Simulation summary

formula; space group; case; method; result; experimental value
CdHgO2; P4/mmm, tetragonal; -; PBEsol; volume 13.5 Å³ per atom; CdHgO2 (C2/m): volume = 15.04 Å³/atom (diffraction)
CN3Zr4; Cmmm, orthorhombic; -; PET-MAD-S 1.6 (machine-learned potential); volume 12.4 Å³ per atom; -
Al4C5Zr2; R-3m, rhombohedral; -0.75% (0001) biaxial strain; r²SCAN; volume 11.9 Å³ per atom; unstrained Al4C5Zr2 (R3m): volume = 11.86 Å³/atom (diffraction)
BIn2N4Sc; Cm, monoclinic; -; rSCAN; computed band gap 0.93 eV; -
Al2Pt; I4/mmm, tetragonal; -2% (001) biaxial strain; PET-OMat-S (machine-learned potential); "energy relative to the unstrained cell 10.18 meV/atom; mean in-plane stress, positive in tension -5.416 GPa"; -
Mo3ReS8; Pmm2; +2% biaxial strain in the (010) plane, other dimensions held; optB88-vdW; density of states within about 0.4 eV of the Fermi level 0.266 states/eV per atom; -
S7SeW4; Cm, monoclinic; -3% (100) biaxial strain; PET-OMat-S+D3(BJ) (machine-learned potential); volume 17.1 Å³ per atom; -
Au4CoIn2Sn; Pmm2, orthorhombic; -; PET-OMat-S (machine-learned potential); formation energy 0.02 eV per atom; -